Benchmark for KCuTe (P63/mmc)

Lattice constant a
- calculated, HSE06: 4.481 Å
- calculated, r²SCAN: 4.44 Å
- calculated, PBEsol: 4.399 Å
- lab: 4.46 Å

Lattice constant c
- calculated, HSE06: 10.11 Å
- calculated, r²SCAN: 10.06 Å
- lab: 9.95 Å

Volume
- calculated, LDA: 26.54 Å³/atom
- calculated, r²SCAN+SOC: 28.65 Å³/atom
- calculated, optB86b-vdW: 28.25 Å³/atom
- calculated, PET-OMat-S+D3(BJ) (machine-learned potential): 27.47 Å³/atom
- calculated, BEEF-vdW: 30.51 Å³/atom
- calculated, PBEsol+U: 28.9 Å³/atom
- calculated, rev-vdW-DF2: 28.92 Å³/atom
- calculated, PET-OMAD-S (machine-learned potential): 28.03 Å³/atom
- calculated, HSE06: 29.28 Å³/atom
- calculated, r²SCAN+rVV10: 27.93 Å³/atom
- calculated, PBEsol: 27.94 Å³/atom
- calculated, PBE: 29.67 Å³/atom
- calculated, HSEsol: 28.06 Å³/atom
- calculated, r²SCAN: 28.63 Å³/atom
- lab: 28.57 Å³/atom (diffraction)